Simulation summary

Crystal	Space group	System	Theory	Remark	Result	experiment
ordered In0.8Al0.2N	No. 44	under uniaxial strain of +2.4% in the [010] direction	SevenNet-l3i5 (machine-learned potential)	without LO-TO splitting	highest Γ-point phonon frequency 649 cm⁻¹	-
YGa3	No. 221	-	vdW-DF3-opt2	-	computed VBM–CBM gap 0.00 eV	-
Sc2CoAg	P4/mmm	-	r²SCAN	-	heat of formation -0.34 eV per atom	-
ordered Ta0.5Nb1.5Ni	No. 42	-	r²SCAN	-	density of states within about 0.4 eV of the Fermi energy 0.955 states/eV per atom; maximum zone-centre vibrational frequency of the computational cell 326.3 cm⁻¹; energy of mixing ΔE_mix (reference states: Ta2Ni and Nb2Ni, both in space group I4/mcm) 1.259 meV atom⁻¹	-
TiSnO4	No. 119	+1.5% (001) biaxial strain	rigid-ion Morse (force field)	-	volume 12.5 Å3/atom	-
LaScIn4	No. 191	-	PBEsol	-	heat of formation -0.46 eV per atom	-
Ba4SbICl4	Cm	-	PBEsol	doubtful: the cell and its end members may not have kept one structure	energy of mixing ΔE_mix (reference states: Ba4SbI5 and Ba4SbCl5, both in space group C2/m) -13.71 meV atom⁻¹	-
AcKSe2	No. 166	-3% (0001) biaxial strain	PBEsol	-	minimum optical phonon frequency ω_min at the Γ point (imaginary modes negative) 87.87 cm⁻¹; mean high-frequency relative permittivity 5.197; n_avg (long-wavelength limit, mean over directions) 2.280; refractive index difference ne − no -0.280	-
rutile MgF2	-	-	PET-OMAD-S (machine-learned potential)	-	volume 11.0 Å3/atom	volume 10.73 Å³/atom (diffraction)
LiPd2Au9	No. 164	-	OFR2	-	density of states within about 0.4 eV of the Fermi energy 0.326 states/eV per atom	-
YZnAsS	No. 166	-	rVV10	-	bulk modulus B0 64 GPa	-
W2Se3Te	P3m1	-3% biaxial strain in the (0001) plane	M06-SX	-	computed lowest direct bandgap 2.049 eV	-
YHBrI	P63mc	+1% uniaxial strain along [0001]	HSE06+BSE	-	refractive index at λ = 589 nm from the Bethe–Salpeter equation 2.448	-
Ga5AlN4Sb2	P3m1	-	HISS	doubtful	density of states within about 0.4 eV of the Fermi energy 0.153 states/eV per atom	-
ZnCdAs4	P2/m	-	r²SCAN+rVV10	doubtful: it includes the strain energy of another functional's geometry	energy of mixing ΔE_mix (reference states: CdAs2 and ZnAs2, both in space group P-3m1) 14.53 meV atom⁻¹	-
rock-salt InTe	-	+2.4% (111) biaxial strain	r²SCAN	-	minimum optical phonon frequency ω_min at the Γ point (imaginary modes negative) 71.72 cm⁻¹	-